1. orthorhombic Ba2O4Si, r2SCAN-optimized structure: DD-r2SCANH with spin-orbit coupling calculated Eg^dir 7.96 eV
2. GaInO3 II, r2SCAN-optimized structure: mBJ calculated Eg^dir 3.99 eV [measured: GaInO3 (β-Ga2O3 type, C2/m): band gap 3.3 eV (approximate)]
3. cubic Y2O3 (Ia-3): HSE06 calculated Eg^dir 5.70 eV [measured: band gap 5.7 eV]
4. Ba2InSe5Y (Cmc2_1, No. 36), structure relaxed with r2SCAN+rVV10: G0W0 from r2SCAN, plus r2SCAN's shift by spin-orbit coupling calculated Eg^dir 2.42 eV [measured: band gap 2.31 eV (powder, diffuse reflectance)]
5. orthorhombic Bi2S3: HSEsol calculated Eg^dir 1.98 eV [measured: Bi2S3 (Pnma): smallest direct gap 1.7 eV (electrodeposited film)]
6. TbScO3 (Pnma): PBEsol (remark: 4f levels left out) calculated Eg^dir 4.52 eV [measured: TbScO3 (Pnma): band gap 5.61 eV (film, ellipsometry)]
7. O3Rh2 (R-3c, No. 167), r2SCAN-optimized structure: HSE06 with spin-orbit coupling calculated Eg^dir 2.70 eV [measured: O3Rh2 (III, Pbca): band gap 1.2 eV]
8. TbInO3 (P63cm): MS2 (remark: 4f levels left out) calculated Eg^dir 2.39 eV